Task: estimate the GGA-PBE result for smithsonite (ZnCO$_3$) (R-3c, No. 167) (+3% biaxial strain in the (10-10) plane).
Answer: average electron effective mass 0.66 m_e

Q: What does GGA-PBEsol give for NiCu (R-3m) (on the lattice of TiCu)?
A: The Fermi-surface average of v$_F$ is 2.466 10⁵ m/s, the spin polarisation near the Fermi level is -59.02 % and the largest atomic spin magnetic moment is 0.402 μB.

Q: What does HSE06 hybrid DFT give for ordered Ge$_{0.5}$Si$_{0.5}$C (P3m1, No. 156) (-1% biaxial strain in the (0001) plane)?
A: The theoretical smallest valence-to-conduction band gap at the same k-point is 4.251 eV.

Q: What does PBE+D3(BJ) give for hexagonal GaTe?
A: The B$_0$ is 27 GPa.
In experiments on GaTe (C2/m), the bulk modulus is 36.1 GPa (high-pressure diffraction).

Q: What does GGA-PBEsol give for In$_2$GaAs$_2$Sb (P3m1, No. 156)?
A: The electronic density of states near the Fermi level (within about 0.2 eV) is 0.062 states/eV per atom.

Q: What does GGA-PBE give for Sc5N4P (I4/m)?
A: The average volume per atom is 13.0 Å³ per atom.

Task: estimate the GGA-PBE result for ScAlGa$_6$O$_{12}$ (P1, No. 1).
Answer: lattice parameter along the a axis 6.210 Å, lattice constant b 6.387 Å, c 6.705 Å, volumetric mass density 5.107 g/cm³, mean NN distance 1.881 Å and minimum first-shell coordination distance d$_{min}$ of Ga 1.863 Å

Q: What does GGA-PBE give for tetragonal ZrO$_2$ (+3% biaxial strain in the (001) plane, other dimensions held) (remark: without LO-TO splitting)?
A: The highest Γ-point phonon frequency is 585 cm⁻¹.
As measured, unstrained ZrO2 (tetragonal, P42/nmc) has a highest zone-centre phonon of 648 cm⁻¹ (powder, Raman spectroscopy).

Task: estimate the rev-vdW-DF2 result for ScBN$_2$ (P-6m2, No. 187) (on the lattice of AlBN2).
Answer: electronic density of states near the Fermi level (within about 0.2 eV) 0.289 states/eV per atom and Fermi-surface average of v$_F$ 2.922 10⁵ m/s

Task: estimate the PBE+D3(BJ) result for GaP.
Answer: B$_0$ 83 GPa
In the lab, it shows a bulk modulus of 88 GPa (293 K).

Task: estimate the GGA-PBE result for InGa$_3$Al$_2$N$_6$ (P-4m2, No. 115) (+3% biaxial strain in the (001) plane, other dimensions held).
Answer: lowest optical-branch frequency at the BZ center (negative for an imaginary mode) 94.08 cm⁻¹

Q: What does GGA-PBE give for NbFeSb (F-43m, No. 216) (remark: without LO-TO splitting)?
A: The highest Γ-point phonon frequency is 258 cm⁻¹.